bismoclite (bismuth oxychloride)
functional: RPBE+D3
bulk modulus: 48 GPa
experimental value: BiOCl (P4/nmm): bulk modulus = 54 GPa (nanostructure, high-pressure X-ray diffraction)

MnPb3Se2Te2 in Pm
functional: SevenNet-0 (machine-learned potential)
remark: not the ground state
bulk modulus: 34 GPa

face-centered cubic platinum
functional: vdW-DF-C09
bulk modulus: 279 GPa
experimental value: bulk modulus = 278 GPa

ordered Hf0.5Ti0.5OS in Cmmm
functional: MACE-MPA-0 (machine-learned potential)
bulk modulus: 107 GPa